1. KSbSe3Zn (P21/m, #11): r²SCAN+rVV10 volume 29.1 Å³/atom
2. In (Im-3m): r²SCAN volume 26.6 Å³/atom [measured: In (I4/mmm): volume 25.49 Å³/atom (diffraction)]
3. AuRuY2 (P4/mmm, #123): r²SCAN volume 21.3 Å³/atom
4. K3N3Os (Cmcm, #63): r²SCAN volume 21.7 Å³/atom
5. AgBr6K2Sn (I4/m, #87): r²SCAN+rVV10 volume 31.7 Å³/atom
6. AcMo2NaO8 (I-4, #82): r²SCAN volume 14.6 Å³/atom
7. F6GaLiYb (P-31c, #163): r²SCAN volume 12.4 Å³/atom
8. NiRh4Zn5 (P4/mmm, #123): r²SCAN volume 13.0 Å³/atom
9. GaNiPt3 (Cmcm, #63): r²SCAN volume 14.1 Å³/atom
10. MnNi2O6Rh (R3, #146): r²SCAN+U volume 9.8 Å³/atom
11. Cs3Np2Se6Th (C2/m, #12): r²SCAN+rVV10 volume 33.6 Å³/atom
12. P2PdRb4S8 (P-1, #2): r²SCAN+rVV10 volume 27.2 Å³/atom
13. C11H13Cl2N3OPt (P-1, #2): r²SCAN+rVV10 volume 10.6 Å³/atom
14. Ag3AlZn2 (Cmmm, #65): r²SCAN volume 15.7 Å³/atom
15. LaRhGe2Si (I4mm): r²SCAN volume 19.2 Å³/atom
16. Ge2ScY (Pmc21, #26): r²SCAN volume 21.0 Å³/atom
17. IrSSe2Y4 (Imma, #74): r²SCAN volume 23.8 Å³/atom
18. Cu2MgS4Sn (I-42m, #121): r²SCAN volume 20.6 Å³/atom
19. TlSrCeCl6 (P-31c): r²SCAN+U volume 35.2 Å³/atom
20. La5Y2Mg (Fmm2): r²SCAN volume 34.8 Å³/atom
21. Ba2Co(BO3)2 (C2/m): r²SCAN+U volume 13.4 Å³/atom
22. F3Sb (Imm2, #44): r²SCAN+rVV10 volume 15.3 Å³/atom [measured: F3Sb (Ama2): volume 16.76 Å³/atom (diffraction)]
23. C14H9CuN6S (P-1): r²SCAN+rVV10 volume 10.4 Å³/atom
24. Ge4Ir2Y3 (C2/m, #12): r²SCAN volume 19.8 Å³/atom
25. Bi4O4Se3 (Amm2, #38): r²SCAN volume 19.8 Å³/atom
26. BaHgPuTe3 (P21/m, #11): r²SCAN+rVV10 volume 33.6 Å³/atom
27. Ga11NO15 (P1, #1): r²SCAN volume 10.3 Å³/atom
28. GaMgPtRu (F-43m, #216): r²SCAN volume 14.2 Å³/atom
29. Rb3NpGe2O8 (C2/m): r²SCAN volume 17.4 Å³/atom
30. Pt2SnTb (P63/mmc, #194): r²SCAN volume 20.2 Å³/atom
31. FeIrPtTa (Pmmm, #47): r²SCAN volume 14.6 Å³/atom
32. C6H16Ag2Br4N2 (P21/c, #14): r²SCAN+rVV10 volume 11.7 Å³/atom [measured: volume 12.17 Å³/atom (293 K, diffraction)]